| formula | symmetry | case | theory | remark | result | measured |
|---|---|---|---|---|---|---|
| WMoSe2Te2 | No. 25 | neutral Se_Te (next to 3 W), pure-element reservoirs, 24-atom supercell | LDA | doubtful: it includes the strain energy of another functional's geometry | energy of formation -0.6 eV | - |
| HfS2 | C2/m | - | PET-OMat-S+D3(BJ) (machine-learned potential) | - | bulk modulus K 40 GPa | HfS2 (P-3m1): bulk modulus 31.9 GPa |
| YbCuSb(11-20) | No. 186 | t_film = 6.7 Å | GGA-PBEsol | - | average distance from each atom to its closest neighbor 2.750 Å; slab thickness between the outermost nuclei 4.771 Å; min. internuclear distance 2.614 Å | - |
| cotunnite HfO2(010) | - | t_film = 6.6 Å | GGA-PBEsol | - | conduction band minimum below the vacuum level 3.1 eV | HfO2 (phase not stated): electron affinity 2.5 eV |
| BaScIrO6 | No. 149 | - | r²SCAN | - | atomic volume 16 Å^3/atom | - |
| Pd4Te(110) | No. 114 | t_film = 7.6 Å | PET-OMat-S (machine-learned potential) | - | E_surf 1.0 J m-2 | - |
| TaS2H | No. 160 | ultrathin sheet, 4L | HSE06+D3 | doubtful | conduction band minimum below the vacuum level 3.9 eV | - |
| Sr2MnCu3Ge4 | No. 21 | Ta_Sr, substitution level 1/6 | r²SCAN | doubtful: the result may have an error that comes from the set-up or the analysis | average of the 16 shortest interatomic distances from the doping site 3.222 Å | - |
| V5Cu(010) | No. 65 | t_film = 18.0 Å | BEEF-vdW | - | electronic density of states near the Fermi level (within about 0.2 eV) 1.439 states/eV per atom | - |
| KRhSe2 | No. 164 | - | optB88-vdW | - | hole effective mass (harmonic mean over directions) 1.373 m0 | - |
| ordered PbS0.5Se0.5 | No. 8 | - | HSE | - | calculated width of the largest electronic gap close to EF 0.883 eV; calculated HOMO-LUMO gap 0.883 eV | PbS0.5Se0.5 (alloy, Fm-3m): band gap 0.33 eV (300 K) |
| TaW6 | No. 139 | - | PET-OMAD-S (machine-learned potential) | - | G_VRH 109.7 GPa; aggregate Young's modulus Y (VRH) 290.4 GPa; C11 415.2 GPa; C12 208.7 GPa; C13 204.5 GPa; C33 409.1 GPa | - |
| InScTl2Se4 | P2/m | - | GGA-PBEsol | - | atomic volume 26 Å^3/atom | - |
| Mg2BiVO6 | No. 63 | Se_O (4-fold site), substitution level 1/24 | GGA-PBEsol | - | energy of substitution 4.0 eV | - |
| Ti2CoGa3(10-10) | No. 194 | t_film = 13.0 Å | LDA | doubtful | vacuum work function 4.0 eV | - |
| CdPbTa2O7 | No. 74 | - | HSE | - | ΔHf -2.4 eV atom⁻¹ | - |